First-principles data

Q: What does r2SCAN give for MnB₃ (No. 187)?
A: The largest local moment is 0.73 Bohr magnetons, the saturation magnetization is 0.00 T, the magnitude of the spin polarization at the Fermi level is 0.00 % and the energy change from FM to the most stable non-FM ordering is -11 meV per magnetic atom.

Task: estimate the r2SCAN+U result for Cu8GeSi3O16 (C222).
Answer: largest local moment 0.71 Bohr magnetons, saturation magnetization 0.00 T and energy change from FM to the most stable non-FM ordering -10 meV per magnetic atom

Task: estimate the r2SCAN result for Gd2UHfO8 (Pmm2).
Answer: largest local moment 6.87 Bohr magnetons, saturation magnetization 0.00 T and energy change from FM to the most stable non-FM ordering -2 meV per magnetic atom

Q: What does r2SCAN+U give for Ni₂FeF₇ (No. 2)?
A: The largest local moment is 4.00 Bohr magnetons, the saturation magnetization is 0.31 T and the energy change from FM to the most stable non-FM ordering is -45 meV per magnetic atom.

Q: What does r2SCAN give for Mn2AlSn3Si3 (I4mm)?
A: The largest local moment is 0.52 Bohr magnetons, the saturation magnetization is 0.00 T, the magnitude of the spin polarization at the Fermi level is 0.00 % and the energy change from FM to the most stable non-FM ordering is -134 meV per magnetic atom.

As measured, FeO (Fm-3m) has an ordered moment of 4.03 μB (for Fe, for the composition Fe₀.₉₉O, at 8 K, by neutron diffraction, on a powder).
Task: estimate the r2SCAN+U result for iron(II) oxide (No. 142).
Answer: largest local moment 3.38 Bohr magnetons, saturation magnetization 0.00 T and energy change from FM to the most stable non-FM ordering -74 meV per magnetic atom

Q: What does r2SCAN+U give for AgMnFeO₄ (No. 10) (remark: the magnetic order is undecided)?
A: The largest local moment is 3.97 Bohr magnetons, the saturation magnetization is 0.25 T and the energy change from FM to the most stable non-FM ordering is -25 meV per magnetic atom.

Q: What does r2SCAN+U give for Ni₃NbO₆ (No. 5)?
A: The largest local moment is 1.68 Bohr magnetons, the saturation magnetization is 0.00 T and the energy change from FM to the most stable non-FM ordering is -44 meV per magnetic atom.

Q: What does HSE06 give for Cu₂CrO₅ (No. 88)?
A: The largest local moment is 0.72 Bohr magnetons, the saturation magnetization is 0.00 T and the energy change from FM to the most stable non-FM ordering is -5 meV per magnetic atom.

Task: estimate the r2SCAN+U result for Cs₄Na₂Cu₄CoAlF₂₄ (No. 1).
Answer: largest local moment 3.06 Bohr magnetons, saturation magnetization 0.09 T and energy change from FM to the most stable non-FM ordering -65 meV per magnetic atom

Q: What does r2SCAN+rVV10 give for MgMnTa₂Se₆ (No. 2)?
A: The largest local moment is 4.35 Bohr magnetons, the saturation magnetization is 0.08 T, the magnitude of the spin polarization at the Fermi level is 32 % and the energy change from FM to the most stable non-FM ordering is -45 meV per magnetic atom.

Task: estimate the r2SCAN result for Nb₂VGa (No. 131).
Answer: largest local moment 1.59 Bohr magnetons, saturation magnetization 0.00 T, magnitude of the spin polarization at the Fermi level 0.00 % and energy change from FM to the most stable non-FM ordering -43 meV per magnetic atom

Task: estimate the r2SCAN result for La₃Co₄Ni₁₁ (No. 65).
Answer: largest local moment 1.88 Bohr magnetons, saturation magnetization 0.47 T, magnitude of the spin polarization at the Fermi level 55 % and energy change from FM to the most stable non-FM ordering 8 meV per magnetic atom

Task: estimate the r2SCAN+rVV10 result for CoPt₂Te₄ (No. 156).
Answer: largest local moment 2.16 Bohr magnetons and magnitude of the spin polarization at the Fermi level 19 %

Q: What does r2SCAN give for Sr₃CoNbN₄ (No. 14)?
A: The largest local moment is 1.61 Bohr magnetons, the saturation magnetization is 0.00 T and the energy change from FM to the most stable non-FM ordering is -1 meV per magnetic atom.

Task: estimate the r2SCAN+rVV10 result for Ni₃TiTe₅ (No. 11) (remark: the magnetic order is undecided).
Answer: largest local moment 0.23 Bohr magnetons, saturation magnetization 0.02 T, magnitude of the spin polarization at the Fermi level 14 % and energy change from FM to the most stable non-FM ordering 0.0 meV per magnetic atom